orthorhombic NaMg2InSe2S2 (space group No. 42) by DFT-PBEsol -> formation energy -1.05 eV per atom
SrAg3Ga (space group I4mm) by hybrid DFT (HSE06) -> formation energy -0.21 eV per atom
tetragonal TiWGe (space group No. 107) by MS0 -> formation energy -0.25 eV per atom
cubic LiZnGe (space group No. 216) by DFT (r2SCAN) -> formation energy 0.12 eV per atom
rhombohedral SrLaNS (space group No. 160) by DFT (r2SCAN) -> formation energy -1.92 eV per atom
hexagonal NiCo2SiGe (space group No. 187) by revTPSS -> formation energy -0.32 eV per atom
triclinic NiSe6IBr (space group No. 1) by MS1 (remark: doubtful: it includes the strain energy of another functional's geometry) -> formation energy -0.09 eV per atom
tetragonal AgInTe2 (silver indium ditelluride) (space group No. 115) by PET-OMAD-S (machine-learned potential) -> formation energy -0.21 eV per atom; vs measured: AgInTe2 (I-42d): formation enthalpy -115.1 kJ/mol, or -0.2982 eV/atom (powder, 298 K, solid-state EMF at 420-489 K)
rhombohedral HfGe3Si2N8 (space group No. 160) by DFT (r2SCAN) -> formation energy -0.53 eV per atom
rhombohedral KRb2Cu3AsP (space group No. 160) by r2SCAN+D3(BJ)-ATM -> formation energy -0.36 eV per atom
orthorhombic NbPt2 (space group No. 71) by DFT-PBEsol -> formation energy -0.74 eV per atom
OsTlOCl4 (space group C2/m) by DFT-PBEsol (remark: doubtful: it includes the strain energy of another functional's geometry) -> formation energy -0.80 eV per atom
RbY2TlS4 (space group P-6m2) by PET-OMAD-S (machine-learned potential) -> formation energy -1.72 eV per atom
monoclinic SnGe5S2Te4 (space group No. 8) by optB88-vdW (remark: doubtful: it includes the strain energy of another functional's geometry) -> formation energy -0.21 eV per atom
monoclinic ordered Al0.5Ga0.5As0.5Sb0.5 (space group No. 9) by DFT-PBEsol -> formation energy -0.23 eV per atom
rhombohedral MgGe2 (space group No. 166) by DFT (LDA) -> formation energy -0.07 eV per atom